Simulation summary

Ta₄Al₃ (P6/mmm) | mBEEF | near-Fermi-level density of states (DOS, window half-width ≈ 0.4 eV) 0.740 states/eV per atom
cubic CdSe (F4̄3m), Sn substituting for Se, 1 in 16 | DFT-HSE06 | calculated E_LUMO − E_HOMO 0.000 eV | net spin magnetisation per cell 2 Bohr magnetons | largest atomic spin magnetic moment 0.533 Bohr magnetons
hexagonal WO₃ (P6/mmm), Pt substituting for W, 16.7% Pt | revTPSS | net spin magnetisation per cell 2 Bohr magnetons | largest atomic spin magnetic moment 0.543 Bohr magnetons
Mn₂Ni₄Zn₃ (C2/m), (110) face, 9.9 Å film | DFT-HSE06 | near-Fermi-level density of states (DOS, window half-width ≈ 0.2 eV) 0.292 states/eV per atom | spin polarisation near the Fermi level -16.53 % | largest atomic spin magnetic moment 4.260 Bohr magnetons
LaFe (R3̄m), (112̄0) face, 5.9 Å film | DFT-HSE06 | near-Fermi-level density of states (DOS, window half-width ≈ 0.2 eV) 0.606 states/eV per atom | spin polarisation near the Fermi level -24.61 %
Mg₃S₂Se (Cc), (010) face, 18.3 Å film | DFT (LDA) | electron affinity 3.68 eV
Zr₂Si (P6̄2m) | DFT-r2SCAN | atomic volume 19.8 Å^3/atom; vs observed: Zr2Si (I4/mcm): volume = 19.39 Å³/atom (diffraction)
Sr₂ZnNBi (P2₁/m), Se substituting for Bi, 1 in 6 | DFT (LDA) (remark: doubtful) | net spin magnetisation per cell 0.004 Bohr magnetons | largest atomic spin magnetic moment 0.000 Bohr magnetons
NaSr2Ta3O9 (P-3m1), neutral Na-on-Ta antisite (site 1 of 2), 45-atom cell, from the pure elements | DFT-r2SCAN | energy of formation -0.20 eV
Ir₂Ni (Pnma) | DFT-r2SCAN | near-Fermi-level density of states (DOS, window half-width ≈ 0.4 eV) 1.284 states/eV per atom
Ti₃Ag₃S₈ (R3̄m) | PBEsol+DMFT | largest screened d-shell local moment in the paramagnetic phase 0.065 Bohr magnetons | max. d-shell μ_inst 1.459 Bohr magnetons | quasiparticle mass renormalization 1.033
Zr4Co7Ge6 (Im-3m), Ni substituting for Ge, 1 in 12 | PBEsol+DMFT | largest screened d-shell local moment in the paramagnetic phase 0.175 Bohr magnetons | max. d-shell μ_inst 1.432 Bohr magnetons
MnFePt₂Ni₄ (Pmm2), Au substituting for Pt (next to 4 Mn, 6 Ni and 2 Pt), 1 in 8 | r2SCAN+rVV10 | near-Fermi-level density of states (DOS, window half-width ≈ 0.4 eV) 0.492 states/eV per atom | spin polarisation near the Fermi level -38.68 % | net spin magnetisation per cell 42.78 Bohr magnetons | largest atomic spin magnetic moment 3.944 Bohr magnetons
LaNbMnGe2 (I-4m2) | BEEF-vdW | near-Fermi-level density of states (DOS, window half-width ≈ 0.2 eV) 0.662 states/eV per atom | spin polarisation near the Fermi level 26.81 % | largest atomic spin magnetic moment 2.765 Bohr magnetons
SrPb₃Ti₄O₁₂ (Amm2), neutral O vacancy (site 3 of 5), 40-atom cell, from the pure elements | DFT-HSE06 (remark: doubtful: it relaxed to a cell whose proportions differ from the given one's by over 8%) | energy of formation 5.30 eV
MgScTaO5 (Amm2), F substituting for O (site 2 of 6), 1 in 30 | SevenNet-l3i5+D3(BJ) (machine-learned potential) | substitutional energy 0.80 eV
TaWCr₂ (Fm3̄m) | MACE-MPA-0 (machine-learned potential) | atomic volume 14.4 Å^3/atom
HfRh₃Ge₂ (P6₃/mmc), (101̄0) face, 3.7 Å film | PET-MAD-S 1.6 (machine-learned potential) | surface energy 1.85 J/m^2
Cd₄Hg₄S₅Te₃ (Pm), Sb substituting for Te (site 1 of 3), 1 in 6 | DFT-r2SCAN (remark: doubtful: the moment doesn't fit the electron count, so bands are partly filled on this k-mesh) | net spin magnetisation per cell 0.667 Bohr magnetons | largest atomic spin magnetic moment 0.170 Bohr magnetons
AuCu (Pm3̄m), (110) face, 10.8 Å film | DFT-HSE06 (remark: doubtful: it includes the strain energy of another functional's geometry) | surface energy 1.02 J/m^2
HfVGe (P4/nmm), (001) face, 7.2 Å film | DFT-HSE06 | E_vac − E_F 2.98 eV
Zn₃Si₂GeC₃S₃ (P31m) | DFT-PBEsol | crystal density 4.456 g/cm^3 | average nearest-neighbor distance ⟨d_NN⟩ 2.039 angstrom | cell parameter a 5.760 angstrom | unit-cell parameter c 5.930 angstrom | avg. distance from Ge to its 3 NNs 2.053 angstrom | avg. distance from Si to its 3 NNs 1.940 angstrom
chalcopyrite MgSiP2 (I-42d), Co substituting for Mg, 1 in 16 | DFT (LDA) | net spin magnetisation per cell 3 Bohr magnetons | largest atomic spin magnetic moment 1.946 Bohr magnetons
Ca₂MgZnBi₄ (I4̄m2), neutral antisite Zn on the Bi sublattice (4-fold site), 32-atom cell | DFT-HSE06 (remark: doubtful) | near-Fermi-level density of states (DOS, window half-width ≈ 0.4 eV) 0.207 states/eV per atom
InTaO₄ (C2/m), W substituting for Ta, 1 in 6 | DFT-HSE06 | cell parameter a 13.19 angstrom | b lattice parameter 3.890 angstrom | unit-cell parameter c 6.941 angstrom | mean distance between the dopant and its 6 nearest neighbours 1.989 angstrom | relative change in volume per atom -0.199 %
LuAlO₃ perovskite, (001) face, 5.1 Å film | DFT-r2SCAN | ionization energy 6.01 eV
InGa₃TeSe₃ (P3m1) | r2SCAN+D3(BJ) | cell parameter a 3.901 angstrom | unit-cell parameter c 16.64 angstrom
SrAg₂GeS₄ (I222), (001) face, 11.4 Å film | DFT-PBEsol | electron affinity 3.96 eV
Ag₃CuIn₃ (P6₃/mmc), (0001) face, 11.2 Å film | rev-vdW-DF2 (remark: doubtful: it includes the strain energy of another functional's geometry) | surface energy 0.81 J/m^2
Fe13Co2Ni (P4/mmm), Pd substituting for Co (site 1 of 2), 1 in 4 | MS-PBEl (remark: doubtful: it includes the strain energy of another functional's geometry) | substitutional energy 0.40 eV
Ba2CaTeO6, (110) film, about 12 Å thick, with S for the outermost O | DFT-HSE06 | calculated direct gap E_g,dir 2.345 eV
Ga₃AlP₃As (Pmm2), (100) face, 9.7 Å film | DFT-HSE06 | ionization energy 5.76 eV